TiSnGeO6 (P-31c) by r2SCAN => pressure coefficient of the band gap dE_g/dP 20.3 meV/GPa, calculated volumetric deformation potential of the energy gap -4.50 eV, calculated slope of the minimum direct gap vs. ln(V/V$_{0}$) -5.04 eV, B 222 GPa
NaGdFeH$_{6}$ (F-43m) by r2SCAN => pressure coefficient of the band gap dE_g/dP 12.6 meV/GPa, calculated volumetric deformation potential of the energy gap -0.92 eV, calculated slope of the minimum direct gap vs. ln(V/V$_{0}$) -1.18 eV, volume scaling exponent of the magnetic moment 0.04, B 72.8 GPa
ScAlTeO6 (P-31c) by r2SCAN => pressure coefficient of the band gap dE_g/dP 27.0 meV/GPa, calculated volumetric deformation potential of the energy gap -4.80 eV, calculated slope of the minimum direct gap vs. ln(V/V$_{0}$) -5.20 eV, B 178 GPa
Ba$_{2}$SrSnSe$_{4}$ (P2/m) by r2SCAN+rVV10 => pressure coefficient of the band gap dE_g/dP -102 meV/GPa, calculated volumetric deformation potential of the energy gap 4.58 eV, calculated slope of the minimum direct gap vs. ln(V/V$_{0}$) 0.52 eV, B 45.1 GPa
Sr3Ga2N4 (C2/c) by r2SCAN => pressure coefficient of the band gap dE_g/dP 55.6 meV/GPa, calculated volumetric deformation potential of the energy gap -5.45 eV, calculated slope of the minimum direct gap vs. ln(V/V$_{0}$) -5.45 eV, B 98.0 GPa
CaGa$_{2}$P$_{2}$ (R-3m) by r2SCAN => pressure coefficient of the band gap dE_g/dP -41.7 meV/GPa, calculated volumetric deformation potential of the energy gap 2.96 eV, calculated slope of the minimum direct gap vs. ln(V/V$_{0}$) -5.68 eV, B 71.1 GPa
AgZnF3 (R-3c) by r2SCAN => pressure coefficient of the band gap dE_g/dP 11.0 meV/GPa, calculated volumetric deformation potential of the energy gap -1.08 eV, calculated slope of the minimum direct gap vs. ln(V/V$_{0}$) -0.84 eV, B 98.3 GPa
Y$_{2}$W$_{2}$O$_{9}$ (P2$_{1}$/c) by r2SCAN => pressure coefficient of the band gap dE_g/dP 15.4 meV/GPa, calculated volumetric deformation potential of the energy gap -2.10 eV, calculated slope of the minimum direct gap vs. ln(V/V$_{0}$) -2.15 eV, B 136 GPa
GdBi$_{2}$O$_{4}$Br (P4/mmm) by r2SCAN => pressure coefficient of the band gap dE_g/dP -38.0 meV/GPa, calculated volumetric deformation potential of the energy gap 2.47 eV, calculated slope of the minimum direct gap vs. ln(V/V$_{0}$) 2.16 eV, volume scaling exponent of the magnetic moment 0.01, B 65.2 GPa
NaAlAs$_{2}$O$_{7}$ (P2$_{1}$/c) by r2SCAN => pressure coefficient of the band gap dE_g/dP 38.8 meV/GPa, calculated volumetric deformation potential of the energy gap -3.44 eV, calculated slope of the minimum direct gap vs. ln(V/V$_{0}$) -3.48 eV, B 88.7 GPa
CrTiNbO$_{6}$ (P4$_{2}$nm) by r2SCAN+U => pressure coefficient of the band gap dE_g/dP -9.6 meV/GPa, calculated volumetric deformation potential of the energy gap 2.16 eV, calculated slope of the minimum direct gap vs. ln(V/V$_{0}$) 1.99 eV, volume scaling exponent of the magnetic moment 0.23, B 226 GPa
CH$_{2}$N$_{6}$O$_{2}$ (P-1) by r2SCAN+rVV10 => pressure coefficient of the band gap dE_g/dP -37.7 meV/GPa, calculated volumetric deformation potential of the energy gap 0.56 eV, calculated slope of the minimum direct gap vs. ln(V/V$_{0}$) 0.38 eV, B 14.9 GPa
Gd$_{2}$(C$_{2}$O$_{4}$)(HPO$_{3}$)$_{2}$·4H$_{2}$O (P-1) by r2SCAN => pressure coefficient of the band gap dE_g/dP 11.7 meV/GPa, calculated volumetric deformation potential of the energy gap -0.44 eV, calculated slope of the minimum direct gap vs. ln(V/V$_{0}$) 0.20 eV, volume scaling exponent of the magnetic moment 0.00, B 37.6 GPa
As$_{2}$OS$_{2}$ (P1) by r2SCAN+rVV10 => pressure coefficient of the band gap dE_g/dP -120 meV/GPa, calculated volumetric deformation potential of the energy gap 2.13 eV, calculated slope of the minimum direct gap vs. ln(V/V$_{0}$) 1.97 eV, B 17.8 GPa
Tl4CdI6 (P4/mnc) by r2SCAN+rVV10 => pressure coefficient of the band gap dE_g/dP -124 meV/GPa, calculated volumetric deformation potential of the energy gap 2.38 eV, calculated slope of the minimum direct gap vs. ln(V/V$_{0}$) 2.38 eV, B 19.2 GPa
SrZn$_{2}$WN$_{4}$ (I-42m) by r2SCAN => pressure coefficient of the band gap dE_g/dP 21.6 meV/GPa, calculated volumetric deformation potential of the energy gap -2.25 eV, calculated slope of the minimum direct gap vs. ln(V/V$_{0}$) -1.97 eV, B 104 GPa
BaFe2(PO4)2 (P1) by r2SCAN+U => pressure coefficient of the band gap dE_g/dP -11.1 meV/GPa, calculated volumetric deformation potential of the energy gap 0.73 eV, calculated slope of the minimum direct gap vs. ln(V/V$_{0}$) 0.73 eV, volume scaling exponent of the magnetic moment 0.01, B 65.8 GPa
ZnSeO$_{3}$ (zinc selenite) (P2$_{1}$/c) by r2SCAN => pressure coefficient of the band gap dE_g/dP -21.2 meV/GPa, calculated volumetric deformation potential of the energy gap 0.97 eV, calculated slope of the minimum direct gap vs. ln(V/V$_{0}$) 1.14 eV, B 45.6 GPa
K2Mg(SO4)2·6H2O (P21/c) by r2SCAN => pressure coefficient of the band gap dE_g/dP 164 meV/GPa, calculated volumetric deformation potential of the energy gap -4.42 eV, calculated slope of the minimum direct gap vs. ln(V/V$_{0}$) -4.40 eV, B 27.0 GPa
K4I2O9 (P63/mmc) by r2SCAN => pressure coefficient of the band gap dE_g/dP 76.7 meV/GPa, calculated volumetric deformation potential of the energy gap -2.57 eV, calculated slope of the minimum direct gap vs. ln(V/V$_{0}$) -2.57 eV, B 33.5 GPa
Pr$_{3}$AsS$_{5}$Cl$_{2}$ (Cc) by r2SCAN (remark: 4f levels left out) => pressure coefficient of the band gap dE_g/dP -1.1 meV/GPa, calculated volumetric deformation potential of the energy gap 0.06 eV, calculated slope of the minimum direct gap vs. ln(V/V$_{0}$) -0.09 eV, B 56.5 GPa
Zn(BF$_{4}$)$_{2}$ (zinc fluoroborate) (C2/c) by r2SCAN+rVV10 => pressure coefficient of the band gap dE_g/dP -83.7 meV/GPa, calculated volumetric deformation potential of the energy gap 0.75 eV, calculated slope of the minimum direct gap vs. ln(V/V$_{0}$) 0.75 eV, B 8.9 GPa
Ca$_{2}$ZnAsP (Cmc2$_{1}$) by r2SCAN => pressure coefficient of the band gap dE_g/dP -37.0 meV/GPa, calculated volumetric deformation potential of the energy gap 1.92 eV, B 51.9 GPa
C$_{14}$H$_{8}$ClCuN$_{4}$ (P2/c) by r2SCAN+rVV10 => pressure coefficient of the band gap dE_g/dP -4.2 meV/GPa, calculated volumetric deformation potential of the energy gap 0.08 eV, calculated slope of the minimum direct gap vs. ln(V/V$_{0}$) 0.35 eV, B 18.2 GPa
Al$_{3}$Si$_{2}$O$_{7}$(OH)$_{3}$ (P-1) by r2SCAN => pressure coefficient of the band gap dE_g/dP 48.3 meV/GPa, calculated volumetric deformation potential of the energy gap -6.54 eV, calculated slope of the minimum direct gap vs. ln(V/V$_{0}$) -8.01 eV, B 135 GPa
zircon-type terbium vanadate by r2SCAN (remark: 4f levels left out) => pressure coefficient of the band gap dE_g/dP 7.6 meV/GPa, calculated volumetric deformation potential of the energy gap -1.07 eV, calculated slope of the minimum direct gap vs. ln(V/V$_{0}$) -1.07 eV, B 141 GPa [experimental value: bulk modulus 122 GPa (zircon, powder, 300 K, high-pressure synchrotron XRD)]
PaNS (P4/nmm) by r2SCAN => pressure coefficient of the band gap dE_g/dP -24.7 meV/GPa, calculated volumetric deformation potential of the energy gap 3.81 eV, calculated slope of the minimum direct gap vs. ln(V/V$_{0}$) 3.81 eV, B 154 GPa
K2Li3GaO4 (P21/c) by r2SCAN => pressure coefficient of the band gap dE_g/dP 86.6 meV/GPa, calculated volumetric deformation potential of the energy gap -5.50 eV, calculated slope of the minimum direct gap vs. ln(V/V$_{0}$) -5.50 eV, B 63.5 GPa
AlPO$_{4}$ (aluminium phosphate) (I-4) by r2SCAN => pressure coefficient of the band gap dE_g/dP 173 meV/GPa, calculated volumetric deformation potential of the energy gap -3.50 eV, calculated slope of the minimum direct gap vs. ln(V/V$_{0}$) -3.50 eV, B 20.3 GPa [experimental value: AlPO4 (phase not stated): bulk modulus 36 GPa]
CoMn$_{2}$O$_{6}$ (C2/m) by r2SCAN+U+rVV10 => pressure coefficient of the band gap dE_g/dP -68.9 meV/GPa, calculated volumetric deformation potential of the energy gap 2.90 eV, calculated slope of the minimum direct gap vs. ln(V/V$_{0}$) 1.93 eV, volume scaling exponent of the magnetic moment 0.15, B 42.0 GPa
Zn2CoWO6 (R3) by r2SCAN+U => pressure coefficient of the band gap dE_g/dP -24.8 meV/GPa, calculated volumetric deformation potential of the energy gap 4.02 eV, calculated slope of the minimum direct gap vs. ln(V/V$_{0}$) 3.89 eV, volume scaling exponent of the magnetic moment 0.06, B 162 GPa
Na$_{2}$Mn$_{3}$Cl$_{8}$ (R-3m) by r2SCAN+U => pressure coefficient of the band gap dE_g/dP -70.0 meV/GPa, calculated volumetric deformation potential of the energy gap 1.88 eV, calculated slope of the minimum direct gap vs. ln(V/V$_{0}$) 1.88 eV, volume scaling exponent of the magnetic moment 0.01, B 26.9 GPa